{"formula": "Cs2KNpF6 (cesium potassium neptunium fluoride)", "sg": "R-3m", "xc": "DFT (r2SCAN)", "calculated E_gap [eV]": 1.3}
{"formula": "intermetallic Ba5RhAu", "sg": "C2/c", "xc": "DFT (r2SCAN)", "calculated E_gap [eV]": 0.0}
{"formula": "SbOF", "sg": "P21/c", "xc": "hybrid DFT (HSE06)", "calculated E_gap [eV]": 4.4}
{"formula": "MgMnTi2O6", "sg": "R3", "xc": "hybrid DFT (HSE06)", "calculated E_gap [eV]": 3.5}
{"formula": "MgHfN2 (magnesium hafnium nitride)", "sg": "Pnma", "xc": "hybrid DFT (HSE06)", "calculated E_gap [eV]": 2.6}
{"formula": "C2H2O4·2H2O", "sg": "P21/c", "xc": "hybrid DFT (HSE06)", "calculated E_gap [eV]": 5.4}
{"formula": "intermetallic ZrTi2Rh3", "sg": "P4/mmm", "xc": "DFT (r2SCAN)", "calculated E_gap [eV]": 0.0}
{"formula": "ScFe2CoC (scandium iron cobalt carbide)", "sg": "P4/mmm", "xc": "DFT (r2SCAN)", "calculated E_gap [eV]": 0.0}
{"formula": "Cs2AgBiF6 (cesium silver bismuth fluoride)", "sg": "Fm-3m", "xc": "hybrid DFT (HSE06)", "calculated E_gap [eV]": 4.3}
{"formula": "K2CaMgP2 (potassium calcium magnesium phosphide)", "sg": "Ibam", "xc": "r2SCAN+rVV10", "calculated E_gap [eV]": 2.1}
{"formula": "AlZrBr7 (aluminum zirconium bromide)", "sg": "Pc", "xc": "r2SCAN+rVV10", "calculated E_gap [eV]": 3.5}
{"formula": "intermetallic CaAg5Zn2", "sg": "Immm", "xc": "DFT (r2SCAN)", "calculated E_gap [eV]": 0.0}
{"formula": "Li2GeTeO6", "sg": "R3", "xc": "hybrid DFT (HSE06)", "calculated E_gap [eV]": 5.3, "experiment": "band gap = 4.65 eV (powder, diffuse reflectance)"}
{"formula": "intermetallic Ba3Ag3In8", "sg": "C2/m", "xc": "DFT (r2SCAN)", "calculated E_gap [eV]": 0.0}
{"formula": "Y6AgGe2S14", "sg": "P1", "xc": "hybrid DFT (HSE06)", "calculated E_gap [eV]": 0.8}
{"formula": "Sr2C2At", "sg": "C2/c", "xc": "hybrid DFT (HSE06)", "calculated E_gap [eV]": 0.0}
{"formula": "C10H12N2", "sg": "P21/c", "xc": "r2SCAN+rVV10", "calculated E_gap [eV]": 4.2}
{"formula": "NaInTe (sodium indium telluride)", "sg": "Cmcm", "xc": "hybrid DFT (HSE06)", "calculated E_gap [eV]": 0.4}
{"formula": "Cs2HgTiS4 (cesium mercury titanium sulfide)", "sg": "Fddd", "xc": "r2SCAN+rVV10", "calculated E_gap [eV]": 2.8}
{"formula": "La2PdAl7", "sg": "I41md", "xc": "DFT (r2SCAN)", "calculated E_gap [eV]": 0.0}
{"formula": "GeOF2", "sg": "C2/m", "xc": "r2SCAN+rVV10", "calculated E_gap [eV]": 4.7}
{"formula": "Cd(NH3)2B6O10N2H6", "sg": "Fdd2", "xc": "hybrid DFT (HSE06)", "calculated E_gap [eV]": 6.1}
{"formula": "Li2BiInSe4", "sg": "P2/m", "xc": "DFT (r2SCAN)", "calculated E_gap [eV]": 0.8}
{"formula": "Li5CoN2Br", "sg": "P4/mmm", "xc": "DFT (r2SCAN)", "calculated E_gap [eV]": 1.1}